First-principles data

According to r2SCAN meta-GGA, CuAu3Zn4 (space group R-3m) has a DOS at the Fermi level of 0.24 per eV per atom.
When BaReH9 (P63/mmc) is measured, the bulk modulus is 23.9 GPa (powder, X-ray diffraction in a diamond anvil cell to 33 GPa). According to r2SCAN meta-GGA, BaReH9 (space group Cmcm, No. 63) has a bulk modulus K of 33 GPa.
At the r2SCAN meta-GGA level, Ag8Au2Zn3 (space group P-1, No. 2) shows an Ag–Zn nearest-neighbor distance of 2.73 angstrom and an Ag–Au nearest-neighbor distance of 2.77 angstrom.
At the r2SCAN+rVV10 level, CrNbSe4S (space group P2_1/m, No. 11) shows a single-crystal elastic constant C11 of 60.1 GPa, a single-crystal elastic constant C12 of 29.8 GPa, a single-crystal elastic constant C13 of 17.1 GPa, a single-crystal elastic constant C22 of 113 GPa, a single-crystal elastic constant C23 of 23.3 GPa and a single-crystal elastic constant C33 of 110 GPa.
According to r2SCAN+U, Ac4CuO7 (space group C2/m) has a formation energy per atom of -3.2 eV/atom.
At the r2SCAN+rVV10 level, ordered BaBr0.5Cl1.5 (space group P-4m2, No. 115) shows a size of the Br NMR quadrupolar coupling C_Q of 5.99 MHz and a position of the highest-frequency peak in the bromine NQR spectrum of 3.00 MHz.
At the r2SCAN meta-GGA level, Au4GeBi2 (space group P2_1/m, No. 11) shows an occupation n_6s per Bi atom of 1.9, a DOS-weighted average of E − E_F over occupied Bi 6s states of -11.00 eV, an occupation n_6p per Bi atom of 3.1 and a DOS-weighted average of E − E_F over occupied Bi 6p states of -3.22 eV.
According to r2SCAN+U+rVV10, MoSeCl3 (space group C2/c, No. 15) has an electron effective mass for density of states calculations of 14 m₀, an electron effective density of states (Nc) at 300 K of 1.3e+21 cm^-3, a ΔE to next CB (same spin) of 0.00 eV, a hole effective mass m_h* of 9.5 m₀, a hole DOS mass m_dh of 7.5 m₀ and a VB effective density of states at 300 K of 5.2e+20 cm^-3.
According to r2SCAN meta-GGA, MoCoZn (space group I4mm, No. 107) has a DOS at the Fermi level of 0.38 per eV per atom.
According to r2SCAN meta-GGA, CoRuZnGa (space group I-4m2, No. 119) has an interband imaginary permittivity ε″ at 0.5 eV of 41, an interband imaginary permittivity ε″ at 0.75 eV of 35, an interband imaginary permittivity ε″ at 1 eV of 35, an interband imaginary permittivity ε″ at 1.25 eV of 32, an interband imaginary permittivity ε″ at 1.5 eV of 27 and an interband imaginary permittivity ε″ at 2 eV of 18.
At the r2SCAN meta-GGA level, La2Rh2Ir5 (space group R-3m, No. 166) shows a mean imaginary dielectric constant ε₂ due to interband transitions at wavelengths of 800 to 2500 nm of 56.
At the r2SCAN meta-GGA level, AgTe2O6 (space group P-31m, No. 162) shows a rigidity modulus of 20.2 GPa, a tensile modulus of 55.8 GPa, a Poisson's coefficient ν of 0.38, a volumetric mass density of 5.94 g cm⁻³, a bulk modulus B of 56.7 GPa and a universal anisotropy index A^U of 5.1.
According to r2SCAN+rVV10, BaAl2Cl8 (space group P2/c, No. 13) has a m_h* (5° from c) of 2.7 m₀, a m_h* along b of 4.3 m₀ and a hole eff. mass (5° from bc-plane normal) of 23 m₀.
According to r2SCAN meta-GGA, Rb2TiSi3O9 (space group P63/m) has a ratio of bulk to shear moduli (K/G) of 1.43, a longitudinal sound velocity of 6.54 km s⁻¹, a transverse acoustic velocity of 3.93 km s⁻¹, a mean sound velocity v_m of 4.35 km s⁻¹, a Debye temperature of 540 K and a minimum lattice thermal conductivity of 1.4 W/mK.
According to r2SCAN+rVV10, PrYbSe3 (space group Cmcm) (remark: 4f moments left out) has a d ln μ/d ln V of the magnetic moment μ of -0.46 and a bulk modulus B of 64.8 GPa.
According to r2SCAN meta-GGA, Ba2RhPd3As4 (space group P-4m2) has an average Bader volume of Ba of 24.2 Å^3, an average Bader volume of Rh of 20.0 Å^3, an average Bader volume of Pd of 19.7 Å^3 and an average Bader volume of As of 20.6 Å^3.